| Crystal | Symmetry | System | Functional | Remark | Result | expt. |
|---|---|---|---|---|---|---|
| ordered Ga0.8Al0.2As0.6Sb0.4 | #160 | (11-20)-oriented surface, film thickness 8.3 Å | DFT (r2SCAN) | - | specific surface energy 0.6 J m⁻² | - |
| AsHfMoSi7W2 | #38 | intermediate pair configuration | DFT-PBEsol | doubtful: the reference from which the result counts may be unsound | energy of the pair relative to the two isolated defects 0.054 eV | - |
| ordered W0.2Mo0.8S0.8Se1.2 | #8 | 2D sheet, 2-layer-thick film | DFT (LDA) | doubtful | E_vac − E_VBM 5.7 eV | - |
| Hf2N2O | C2/m | - | DFT (r2SCAN) | - | volume 12 Å³ per atom | - |
| Mg2Cd2S3Se | Cmmm | neutral H interstitial, 32-atom cell | DFT-PBEsol | - | mean density of states in a window of roughly ±0.4 eV centred on EF 0.053 states/eV per atom | - |
| LaPbPd | #157 | - | vdW-DF2 | - | mean density of states in a window of roughly ±0.4 eV centred on EF 0.475 states/eV per atom | - |
| Te2W | - | Se-for-Te substitution in a sheet, 4.17% Se doping | DFT (r2SCAN) | - | CBM depth below vacuum 3.8 eV | - |
| Cr2Co | I4/mmm | - | DFT-PBEsol | - | calculated band gap 0.0 eV | - |
| inverse perovskite Ba3OPb | - | - | WC | - | volume 32 Å³ per atom | volume = 32.54 Å³/atom (diffraction) |
| marrite (AgAsPbS3) | - | P-for-S substitution (3-fold site), sublattice concentration 1/12 | DFT-PBEsol | - | substitutional energy 1.4 eV | - |
| MgO3Zn2 | #9 | - | rigid-ion Morse (force field) | - | volume 12 Å³ per atom | - |
| Ag5BiTe6 | #12 | (010)-oriented surface, film thickness 12.4 Å | hybrid DFT (HSE06) | - | vacuum work function 5.0 eV | - |
| Al6Co2PtRh3 | #65 | - | DFT (r2SCAN) | - | magnetization M 0.1 μB per atom | - |
| O4PtRu | #109 | neutral Ru vacancy, 24-atom simulation cell, with respect to the elemental phases | r2SCAN+D3(BJ) | - | formation energy E_f 5.3 eV | - |
| CaIn4N4Zn3 | #107 | - | DFT (r2SCAN) | - | enthalpy of formation 0.1 eV per atom | - |
| ordered NbAs0.5P0.5 | #5 | neutral As vacancy (site 2 of 2), 36-atom simulation cell, with respect to the elemental phases | rSCAN | doubtful: it includes the strain energy of another functional's geometry | formation energy E_f 3.8 eV | - |
| Sc3BC3 | P4/mmm | neutral B vacancy, 28-atom cell | hybrid DFT (HSE06) | - | mean density of states in a window of roughly ±0.4 eV centred on EF 0.218 states/eV per atom | - |
| BaInAuGe2 | I4mm | - | DFT (r2SCAN) | - | mean density of states in a window of roughly ±0.4 eV centred on EF 0.347 states/eV per atom | - |
| Ag4Sc5Si | #123 | - | DFT-PBEsol | - | mean density of states in a window of roughly ±0.4 eV centred on EF 1.026 states/eV per atom | - |
| PdTiZr | #123 | (110)-oriented surface, film thickness 9.0 Å | MVS | - | mean density of states in a window of roughly ±0.2 eV centred on EF 1.028 states/eV per atom | - |
| ordered Mg0.5Cd0.25Zn0.25Te | #38 | neutral Cd antisite on the Zn site, 48-atom simulation cell, with respect to the elemental phases | DFT (LDA) | doubtful: it includes the strain energy of another functional's geometry | formation energy E_f -0.2 eV | - |
| CdHgTe2 | P3121 | neutral Te vacancy, 36-atom cell, from the pure elements | DFT (LDA) | doubtful: it includes the strain energy of another functional's geometry | formation energy E_f 1.4 eV | - |
| CrNbPt14 | #2 | - | hybrid DFT (HSE06) | - | mean density of states in a window of roughly ±0.4 eV centred on EF 0.691 states/eV per atom; spin polarisation of the electronic states near the Fermi level 15.52 %; maximum local spin moment 3.251 μB | - |
| Ga4BAs5 | R3m | neutral Ga-on-B antisite, 70-atom cell, from the pure elements | PET-OMat-S (machine-learned potential) | - | formation energy E_f -2.2 eV | - |
| Ge4OSe7 | #1 | - | hybrid DFT (HSE06) | - | mixing energy relative to GeO2 and GeSe2 in the P41212 structure 41.81 meV per atom | - |
| AlAu | #62 | (010)-oriented surface, film thickness 8.8 Å | PET-OMAD-S (machine-learned potential) | - | specific surface energy 1.2 J m⁻² | - |
| ordered Mg0.875Zn0.125O | #8 | neutral O vacancy (site 7 of 8), periodic cell with 32 atoms | hybrid DFT (HSE06) | - | average outward relaxation of the first-neighbor shell around the defect 0.007 Å; largest atomic shift in the host crystal 0.039 Å | - |
| B6MoZr2 | #191 | (10-10)-oriented surface, film thickness 4.6 Å | DFT (r2SCAN) | - | average nearest-neighbor distance ⟨dNN⟩ 1.949 Å; film thickness measured between the outermost atomic centers 3.123 Å; shortest interatomic contact 1.642 Å | - |
| CoCNO2H5Cl2 | #15 | neutral Co vacancy, periodic cell with 48 atoms | rMGGAC | - | total spin magnetic moment of the cell 11 μB; maximum local spin moment 3.044 μB | - |
| BPTa2 | #194 | neutral Ta vacancy, periodic cell with 32 atoms | DFT (r2SCAN) | - | mean density of states in a window of roughly ±0.4 eV centred on EF 0.311 states/eV per atom | - |
| AuFe2Hf5 | #140 | neutral Au vacancy, 32-atom simulation cell, with respect to the elemental phases | DFT-PBEsol | - | formation energy E_f 2.7 eV | - |
| InLa4Zn2 | #166 | (0001)-oriented surface, film thickness 8.4 Å | BEEF-vdW | doubtful: it includes the strain energy of another functional's geometry | specific surface energy 0.7 J m⁻² | - |